Simulation summary

trigonal Zn₄S₃Se (space group #156), +1.5% biaxial strain in the (11-20) plane / DFT-PBEsol / energy difference ΔE with respect to the unstrained lattice: 3.541 meV/atom / average of the two in-plane principal stresses (tension taken as positive): 1.991 GPa
orthorhombic Ti₃Mo₃Al₄ (space group #38), +3.38% shear strain between [001] and [100] / DFT (LDA) / density of states N(E) averaged over approximately E_F ± 0.2 eV: 0.429 states/eV per atom / energy difference ΔE with respect to the unstrained lattice: 7.052 meV/atom / shear stress σ_s: 4.452 GPa
trigonal Ge₂Si (space group #156) / PET-OMat-S (machine-learned potential) / c44: 44.08 GPa / Poisson's ratio (Hill): 0.202 / H_V (empirical estimate): 7.490 GPa / polycrystalline longitudinal elastic wave velocity v_l: 5.589 km s⁻¹ / transverse sound velocity v_t of the polycrystalline aggregate: 3.416 km s⁻¹ / Θ_D (elastic): 397.4 K
monoclinic KBiZr₂O₆ (space group #12), +0.75% biaxial strain in the (010) plane / MACE-MPA-0 (machine-learned potential) / V/N: 19.1 Å^3/atom
HfW2N3 (space group P2/m), at 2.5 GPa / DFT-PBEsol / density of states N(E) averaged over approximately E_F ± 0.4 eV: 0.508 states/eV per atom
SrPbSbI (space group Pmm2), on the lattice of SrPbAsI / PBE+D3(BJ) / lowest zone-center optical phonon frequency (negative if imaginary): -43.14 cm⁻¹
orthorhombic LuYZrTa (space group #25), at 2 GPa / DFT-r2SCAN / density of states N(E) averaged over approximately E_F ± 0.2 eV: 0.919 states/eV per atom / average electron speed at the Fermi level: 2.674 10⁵ m/s
lacunar spinel Mo₄GaSe₈ / DFT-PBE / computed E_gap: 0.00 eV
MgCu4Sn (space group F-43m), at 16 GPa / DFT (LDA) / computed E_gap: 0.00 eV
rhombohedral Ga₃AlO₆ (space group #146), +1.5% uniaxial strain along [0001] / GW (G0W0 from PBE) / computed E_gap: 5.27 eV; vs experiment: Al0.5Ga1.5O3 (alloy, monoclinic beta, C2/m): band gap = 5.15 eV (film, XPS energy loss onset)
monoclinic Hf₄CN₃ (space group #12), started as C2/m (form 2) / PET-MAD-S 1.6 (machine-learned potential) / formation energy per atom: -1.76 eV atom⁻¹
hexagonal LiBaAs (space group #187), -1.2% biaxial strain in the (0001) plane / RPBE / computed E_gap: 0.74 eV